Calculations on ordered Hf₀.₅Ti₀.₅Si₀.₅Ge₀.₅ in Pmmm with DFT-PBEsol yield a volume of 16.3 Å³/atom.
Calculations on TiRu₃O₈ in C2/m with DFT-r2SCAN yield a lattice constant a of 9.063 Å, a lattice constant b of 6.107 Å, a lattice constant c of 4.549 Å, a density of 6.320 g/cm³, a mean distance to the nearest neighbour of 1.940 Å and a β of the conventional cell of 90.28 °.
Calculations on GaB7P8 in Pmm2 with GFN1-xTB (tight binding) yield a volume of 17.6 Å³/atom.
Calculations on Ge3S4Se2 in P-3m1 with DFT-r2SCAN (remark: doubtful: it includes the strain energy of another functional's geometry) yield an energy of formation of -0.21 eV/atom.
Calculations on ordered ZnS₀.₅Se₀.₅ in P4̄m2 (-1.2% uniaxial strain parallel to [001]) with DFT (LDA) yield an energy relative to the unstrained cell of 0.510 meV/atom and a uniaxial stress, positive in tension of -0.681 GPa.
With DFT-PBEsol, we obtain for a two-dimensional crystal of ordered Cd₀.₅Zn₀.₅Cl₂ a mean in-plane Young's modulus of the sheet of 32.75 N/m.
Calculations on MnCrGa2 in Fm-3m (+2.25% shear strain between [110] and [001]) with BLYP yield a density of states within about 0.2 eV of the Fermi level of 0.639 states/eV per atom, a mean Fermi velocity of 3.530 10⁵ m/s, a spin polarisation near the Fermi level of -50.93 % and a largest spin moment on one atom of 2.201 μB.
Measurements on unstrained Cr2Te3 (P-31c) find an ordered moment of 2.1 μB (for Cr, neutron diffraction). With DFT-PBEsol, we obtain for Cr₂Te₃ in P3̄1c (biaxial ε_∥ = +3%, (0001) plane) a spin polarisation near the Fermi level of 61.57 %, a largest spin moment on one atom of 3.090 μB, an energy relative to the unstrained cell of 11.60 meV/atom and a mean in-plane stress, positive in tension of 2.553 GPa.
Experimentally, unstrained W0.5Mo0.5S2 (alloy, P63/mmc) has a band gap of 1.4 eV (photoluminescence at ambient conditions). With GW (G0W0 from PBE), we obtain for ordered W₀.₅Mo₀.₅S₂ in P6̄m2 (-2.4% uniaxial strain parallel to [112̄0]) a calculated band gap of 1.17 eV.
With PW91, we obtain for a two-dimensional crystal of TiMo₂S₆ a calculated band gap of 0.00 eV.
Calculations on H₄FePtO₄ in P2/m (with the lattice vectors of H₄FeNiO₄) with DFT (LDA) yield a net moment of 0.43 μB/atom.
With DFT-PBEsol, we obtain for CuCaP in P6̄2m an energy of formation of -0.78 eV/atom.
Measurements on TiO2 (anatase, I41/amd) find an electron mass of 1 m_e (smallest effective mass, slightly oxygen-deficient). With DFT-PBE, we obtain for brookite TiO₂ a mean electron mass of 1.82 m_e.
With MACE-MPA-0 (machine-learned potential), we obtain for SnGe in R-3m a shear modulus (Hill average) of 15.74 GPa, a Young's modulus (Hill average) of 42.60 GPa, an elastic constant C11 of 63.67 GPa, an elastic constant C12 of 33.78 GPa, an elastic constant C13 of 38.17 GPa and an elastic constant C33 of 97.08 GPa.
Calculations on LiPb₂O₆I in Fm3̄m (biaxial ε_∥ = -1.5%, (111) plane) with HSE06@PBE yield a calculated band gap of 4.01 eV.
Calculations on ordered Hf₀.₅Zr₀.₅Ni₃ in P6̄m2 (+2% uniaxial strain parallel to [112̄0]) with revPBE yield a calculated band gap of 0.00 eV.
With TASK, we obtain for ordered ZnTe₀.₅S₀.₂₅Se₀.₂₅ in Amm2 (at 2 gigapascals) a mean electron mass of 0.22 m_e.
Calculations on Ru₄BiP in P4mm with PET-OMat-S (machine-learned potential) (remark: without LO-TO splitting) yield a top optical phonon of 459 cm-1.
With DFT (LDA), we obtain for Hf₂ZrNbO₈ in Pmm2 an energy of formation of -3.65 eV/atom.
Calculations on BaAlGeH in P3m1 (-2.25% uniaxial strain parallel to [0001]) with GW (G0W0 from PBE) yield a calculated band gap of 0.93 eV.
With rev-vdW-DF2, we obtain for Pb₂Si₂Ge₃C in Fmm2 (with the lattice vectors of Sn₂Si₂Ge₃C) a density of states at the Fermi level of 0.143 states/eV per atom.
Calculations on Al₈N₅P₃ in P3m1 with DFT-r2SCAN yield an energy of formation of -1.01 eV/atom.
Calculations on WTiMo₂Te₈ in P3m1 with rev-vdW-DF2 yield a lattice constant a of 3.572 Å, a lattice constant c of 27.97 Å, a density of 7.761 g/cm³ and a mean distance to the nearest neighbour of 2.745 Å.
Experiment gives Ni (Fm-3m) an ordered moment of 0.6 μB (fcc, for Ni, 0 K, neutron diffraction), a shear modulus of 77 GPa (annealed) and a Young's modulus of 215 GPa (purity above 98%). With DFT-PBE, we obtain for Ni a density of states within about 0.2 eV of the Fermi level of 1.697 states/eV per atom, a mean Fermi velocity of 2.838 10⁵ m/s, a spin polarisation near the Fermi level of -79.85 %, a largest spin moment on one atom of 0.702 μB, a shear modulus (Hill average) of 94.14 GPa and a Young's modulus (Hill average) of 243.0 GPa.